DFT (PBE) gives MnFe3 (P4/mmm) (+2% biaxial strain in the (110) plane) a calculated bandgap energy of 0.00 eV.
DFT (PBE) predicts that Al3AsN2 (P3m1, trigonal) has a DOS within ~0.2 eV of E_F of 0.203 states/eV per atom.
PET-MAD-S 1.6 (machine-learned potential) gives 19H-silicon carbide a ΔE_f of -0.34 eV per atom. Measurements on SiC (cubic, beta, F-43m) find a formation enthalpy of -65.3 kJ/mol (298.15 K).
DFT (r2SCAN) gives Si7Ge3Sn4 (R3m) (+3% biaxial strain in the (10-10) plane, other dimensions held) a DOS within ~0.4 eV of E_F of 0.111 states/eV per atom.
DFT (PBE) gives a free-standing 2D crystal of ordered GeSe1.5S0.5 an avg. NN distance r_NN of 2.526 angstrom, a vertical distance between the top and bottom atoms of 3.059 angstrom, a cell length a of 7.158 angstrom and a Ge-site bond length averaged over the 6 nearest neighbours of 2.546 angstrom.
DFT (PBE) predicts that Al3CuTi2 (Cm, monoclinic) (+0.75% isotropic strain within the (010) plane) has an atomic volume of 15.5 Å^3/atom.
DFT (PBE) predicts that scandium chromite (R3c, rhombohedral) (spin-polarized, FM) has a cell length a of 5.198 angstrom, a c of 13.84 angstrom, a density of 4.460 g/cm^3 and an avg. NN distance r_NN of 2.007 angstrom.
DFT (PBE) gives ordered Sn0.25Ge0.75 (P-4m2, tetragonal) (+2% isotropic strain within the (100) plane) a c of 6.132 angstrom, a density of 5.037 g/cm^3, an avg. NN distance r_NN of 2.588 angstrom, a minimum first-shell distance around Sn of 2.677 angstrom, a longest Sn–X distance (X = first-shell neighbor) of 2.693 angstrom and an ε_⊥ (normal to the (100) plane) of -0.986 %.
DFT (r2SCAN) gives Ba3NiIrO6 (R-3c) a net spin moment of 0.09 Bohr magnetons per atom.
B3LYP predicts that ordered W0.5Mo0.5S2 (P-6m2, hexagonal) (+5.4% [1-100]/[0001] shear strain) has a calculated direct band gap of 2.551 eV. As measured, unstrained W0.5Mo0.5S2 (alloy, P63/mmc) has a smallest direct gap of 1.86 eV (300 K, A exciton transition energy, exciton binding not added).
MACE-MPA-0 (machine-learned potential) predicts that AlN3ScY (I4mm, tetragonal) has a lowest optical phonon frequency at Γ (imaginary shown as negative) of -292.2 cm^-1.
revPBE gives alpha-yttrium an atomic volume of 33.8 Å^3/atom. When Y (P63/mmc) is measured, the volume is 33.18 Å³/atom (diffraction).